Compound  Symmetry  Case  Functional  Result  observed
Ag4SnSb  P4/mmm  (110)-plane biaxial strain: +1.5%  PET-MAD-S 1.6 (machine-learned potential)  softest optical mode frequency at q = 0 (negative if unstable) 37.79 cm^-1  -
La2GaGe  Fm-3m  -  GGA-PBEsol  softest optical mode frequency at q = 0 (negative if unstable) 113.1 cm^-1  -
BaY2Ag3  P4/mmm  -  GGA-PBEsol  softest optical mode frequency at q = 0 (negative if unstable) 48.56 cm^-1; ρab (phonon-limited, 300 K) 22.55 micro-ohm cm; e-ph resistivity at 300 K (I ∥ c) 54.77 micro-ohm cm; electron-phonon coupling parameter 0.401; electron mean free path (EMFP) at 300 K 5.271 nm  -
WRuCu2  I-4m2  -  GGA-PBEsol  softest optical mode frequency at q = 0 (negative if unstable) 142.7 cm^-1  -
Ga2SeTe2  Imm2  +2% biaxial strain in the (001) plane  GGA-PBEsol  softest optical mode frequency at q = 0 (negative if unstable) 44.45 cm^-1  -
Si2GeGa  Cm  -  GGA-PBEsol  softest optical mode frequency at q = 0 (negative if unstable) 77.71 cm^-1; electron-phonon coupling parameter 0.614; electron mean free path (EMFP) at 300 K 7.126 nm  -
Ca3Zn2Ga  P4/mmm  -0.5% biaxial strain in the (100) plane  PET-OMAD-S (machine-learned potential)  softest optical mode frequency at q = 0 (negative if unstable) 84.45 cm^-1  -
BaP2O6 (barium metaphosphate)  P-31m  -  r2SCAN+D4  softest optical mode frequency at q = 0 (negative if unstable) 103.4 cm^-1; orientationally averaged electronic relative permittivity εr,∞ 3.089; mean long-wavelength refractive index 1.758; ne − no 0.003  BaP2O6 (amorphous): refractive index 1.5899 (at 546.06 nm, melt-quenched glass)
RbB2NbO6  R-3  on the lattice of KB2NbO6  r2SCAN+D3(BJ)-ATM  softest optical mode frequency at q = 0 (negative if unstable) 90.52 cm^-1; orientationally averaged electronic relative permittivity εr,∞ 3.522; mean long-wavelength refractive index 1.877; ne − no -0.292  unstrained RbB2NbO6 (phase not stated): refractive index 1.802 (at 589 nm, greatest principal value)
V3Mo3Ge2  R32  -  MACE-MPA-0 (machine-learned potential)  softest optical mode frequency at q = 0 (negative if unstable) 96.55 cm^-1  -
BiSbAs2  R3m  -  optPBE-vdW  softest optical mode frequency at q = 0 (negative if unstable) 37.25 cm^-1  -
Ag2O3 (silver(III) oxide)  Fdd2  uniaxial strain ∥ [001]: +3%, transverse dimensions constant  GGA-PBEsol  softest optical mode frequency at q = 0 (negative if unstable) 105.2 cm^-1  -
Sb6S3Se2Te4  Cm  -  r2SCAN+D3(BJ)  softest optical mode frequency at q = 0 (negative if unstable) -43.09 cm^-1  -
In5AlP4As2  P3m1  -  GGA-PBEsol  softest optical mode frequency at q = 0 (negative if unstable) 31.46 cm^-1  -
SnPtS2Se2  C2/m  +0.8% [001] uniaxial strain  PET-MAD-S 1.6+D3(BJ) (machine-learned potential)  softest optical mode frequency at q = 0 (negative if unstable) 86.73 cm^-1  -
Cu7Ge  Fm-3m  -  HSE12s  softest optical mode frequency at q = 0 (negative if unstable) 94.61 cm^-1  -
Zr2TaSe4Te2  P3m1  -  r2SCAN+D3(BJ)  softest optical mode frequency at q = 0 (negative if unstable) 19.70 cm^-1  -
AgZnAsO4  I-4  +0.75% biaxial strain in the (001) plane  GGA-PBEsol  softest optical mode frequency at q = 0 (negative if unstable) 46.01 cm^-1; orientationally averaged electronic relative permittivity εr,∞ 3.958; mean long-wavelength refractive index 1.990; ne − no -0.097  -
Ga2AlSbTe3  Cm  lattice parameters set to Ga2AlAsTe3 values  r²SCAN  softest optical mode frequency at q = 0 (negative if unstable) 31.29 cm^-1  -
Au2HfCl2Br4  C2/m  -  r²SCAN  softest optical mode frequency at q = 0 (negative if unstable) -27.24 cm^-1; orientationally averaged electronic relative permittivity εr,∞ 3.743; mean long-wavelength refractive index 1.935  -
2H-tungsten diselenide  P63/mmc  -  rev-vdW-DF2  softest optical mode frequency at q = 0 (negative if unstable) 22.32 cm^-1; isotropic average of the lattice thermal conductivity tensor at 300 K 34.91 W m-1 K-1; basal-plane (⊥ c) lattice thermal conductivity at T = 300 K 51.22 W m-1 K-1; c-axis κ_lat at 300 K 2.282 W m-1 K-1; κl,avg (300 K, no isotope scattering) 37.42 W m-1 K-1  thermal conductivity 2.45 W/(m K) (along c, 295 K, time-domain thermoreflectance), thermal conductivity 40 W/(m K) (in the basal plane, 295 K, time-domain thermoreflectance), thermal conductivity 2 W/(m K) (along c, bulk)
delta-Al3Ni2  P-3m1  -  GGA-PBEsol  softest optical mode frequency at q = 0 (negative if unstable) 202.8 cm^-1  -
Cu2MgSiSeTe3  Cm  -  GGA-PBEsol  softest optical mode frequency at q = 0 (negative if unstable) 44.68 cm^-1  -
pyrite-type SnO2  Pa-3  +0.5% uniaxial strain along [111]  N12  softest optical mode frequency at q = 0 (negative if unstable) 92.14 cm^-1  -